Computed values

orthorhombic SrCa₂MoN₄ in Pmn2₁, No. 31 / PBEsol / volume per atom 17.1 Å³/atom
trigonal Tl₂CrF₆ in P3̄m1, No. 164 / CHGNet 0.3.0 (machine-learned potential) (remark: without LO-TO splitting) / top zone-centre optical mode 470 1/cm
tetragonal ZrAu₄ in I4/m, No. 87, (001) in-plane biaxial strain of +1% / r2SCAN+SOC / volume per atom 18.0 Å³/atom
triclinic C₁₈H₁₀Cl₂O₂S₂ in P1̄, No. 2, under 4 GPa pressure / rVV10 (remark: doubtful: the cell isn't fully relaxed) / hole eff. mass (directional harmonic avg.) 2.752 m_e
monoclinic Al₂S₃ in C2/c, No. 15 / r²SCAN / ρ_calc 2.794 g/cm³ / average distance from each atom to its closest neighbor 2.339 Å / a-axis lattice constant 6.106 Å / lattice parameter b 10.44 Å / lattice constant c 5.933 Å / lattice parameter β (conventional cell) 109.2 deg; vs observed: Al2S3 (wurtzite): density 2550 kg/m³, or 2.55 g/cm³
tetrabasic lead sulfate (Pb₅SO₈), (001) in-plane biaxial strain of -1% / HSE06 / computed lowest direct bandgap 3.359 eV
orthorhombic Au₆Sn₂Bi₃Sb in Amm2, No. 38 / PET-MAD-S 1.6 (machine-learned potential) / volume per atom 24.4 Å³/atom
tetragonal LuB₂C₂ in P4/mbm, No. 127, +1.5% shear deformation between [110] and [001] / PBEsol / electronic density of states near the Fermi level (within about 0.2 eV) 0.149 states/eV per atom / E(ε) − E(0) 0.492 meV per atom / shear stress component 1.246 GPa
wurtsalt ZnZrN2 in P3m1 / vdW-DF3-opt1 / volume per atom 12.2 Å³/atom
beta-Al₂TiO₅, (001) in-plane biaxial strain of +2.4% / TASK / hole eff. mass (directional harmonic avg.) 1.022 m_e
hexagonal Mg₂Al₂O₅ in P6₃/mmc, No. 194 / PBEsol / average electron effective mass 0.34 m_e
monoclinic C₈H₆Se₂ in P2₁/c, No. 14 / rVV10 / volume per atom 12.0 Å³/atom
tetragonal LiCdPS₄ in I4̄, No. 82 / WC / computed energy band gap 2.82 eV
tetragonal TiW₄ in I4/m, No. 87 / PET-OMat-S (machine-learned potential) / volume per atom 16.1 Å³/atom
triclinic CsAuS₂O₈ in P1̄, No. 2 / G0W0+BSE / binding energy E_bind of the lowest momentum-direct exciton 2.633 eV / excitation energy of the lowest-lying bright excitonic state 4.638 eV / refractive index n at 589 nm with electron-hole interaction 1.716
rhombohedral W₂Ru₅ in R3̄m, No. 166, (0001) in-plane biaxial strain of -1.2% / PBEsol / electronic density of states near the Fermi level (within about 0.2 eV) 1.088 states/eV per atom / E(ε) − E(0) 8.499 meV per atom / average in-plane stress (σxx + σyy)/2 (tensile > 0) -8.376 GPa
In3Ga2As2Sb3 in C2 / r²SCAN / ρ_calc 5.559 g/cm³ / average distance from each atom to its closest neighbor 2.580 Å / a-axis lattice constant 13.86 Å / lattice parameter b 6.216 Å / lattice constant c 9.766 Å / lattice parameter β (conventional cell) 134.8 deg
rhombohedral FeRh₄Si₂ in R3̄m, No. 166 / OFR2 / volume per atom 13.5 Å³/atom
delafossite CuAlO₂ in R3̄m, No. 166, [0001] axis strained uniaxially by +2% / LAK (remark: doubtful) / hole eff. mass (directional harmonic avg.) 2.153 m_e; vs observed: unstrained CuAlO2 (delafossite 3R, R-3m): hole mass 0.6 m_e (single crystal, in the basal plane, 300 K, ARPES)
C18H12N2O2 in P-1 / HSE06+D3(BJ) / computed lowest direct bandgap 1.916 eV; vs observed: C18H12N2O2 (P-1): optical gap 2.1 eV (film, UV-Vis absorption onset)
orthorhombic Cu₂ZnSnS₄ in Pmn2₁, No. 31 / r²SCAN / computed energy band gap 0.42 eV
monoclinic C₇H₆As₂ in P2₁, No. 4 / MS0 (remark: doubtful) / hole eff. mass (directional harmonic avg.) 8.017 m_e
orthorhombic Gd₃Pb₇ in Cmmm, No. 65 / PBEsol / isotropic aggregate VP 2.808 km s⁻¹ / transverse elastic wave velocity in the polycrystal 1.514 km s⁻¹ / ΘD (elastic) 166.0 K
RbLi3Ga4H4 in Pm / r²SCAN (remark: doubtful) / average electron effective mass 0.41 m_e
Hf5Ir4Co in P4/mmm / HSE06 (remark: not the ground state) / computed energy band gap 0.00 eV
tetragonal HfPdAg in I4mm, No. 107, [110] axis strained uniaxially by -0.5% / optPBE-vdW / electronic density of states near the Fermi level (within about 0.2 eV) 0.397 states/eV per atom / mean carrier speed at the Fermi energy 5.149 10⁵ m/s / E(ε) − E(0) 0.319 meV per atom / applied uniaxial stress (σ > 0 for tension) -1.074 GPa
rhombohedral Nb₃Ru₄Zn in R3̄m, No. 166 / PBEsol / electronic density of states near the Fermi level (within about 0.2 eV) 0.539 states/eV per atom / GH 95.17 GPa / VRH Young's modulus 253.3 GPa / c11 379.7 GPa / c12 181.2 GPa / c13 184.2 GPa
orthorhombic Hf₄Ru₃Co in Pmmm, No. 47 / optPBE-vdW / electronic density of states near the Fermi level (within about 0.2 eV) 0.529 states/eV per atom / degree of spin polarisation around EF 24.93 % / largest local magnetic moment (spin contribution) 0.625 Bohr magnetons
C4O6 in P21/c / r2SCAN0 / computed energy band gap 5.84 eV
orthorhombic Hf₃Pb in Cmcm, No. 63 / SevenNet-0 (machine-learned potential) (remark: doubtful) / bulk modulus B0 107 GPa
orthorhombic LaPtAl₂ in Cmcm, No. 63 / WC / electronic density of states near the Fermi level (within about 0.2 eV) 0.838 states/eV per atom
triclinic CuS₂C₂O₆F₆ in P1̄, No. 2 / r²SCAN / net spin moment 0.06 μB per atom